L21 Ni2ZrAl: theory against experiment

Debye temperature: calculated: PET-OMAD-S (machine-learned potential) 320.5 K; r2SCAN 317 K | lab: 276 K (Heusler)
Lattice constant a: calculated: OFR2 6.067 Å; PBE0 6.082 Å; PBE 6.129 Å; BLYP 6.203 Å; PBEsol 6.057 Å; HSE06 6.083 Å; MS2 6.076 Å; r2SCAN0 6.068 Å; r2SCAN+D3 6.053 Å; LDA 5.999 Å; r2SCANh 6.075 Å; revPBE 6.163 Å; vdW-DF-cx 6.072 Å; r2SCAN 6.083 Å | lab: 6.123 Å (Cu2MnAl type); 6.12 Å
Band gap: calculated: HISS 0.00 eV; optB88-vdW 0.00 eV; PBEsol 0.00 eV; PBE 0.00 eV; LDA 0.00 eV; r2SCAN 0.00 eV; HSE06 0.00 eV; LAK 0.00 eV; SCAN 0.00 eV | lab: 0 eV (Heusler, a metal, no gap)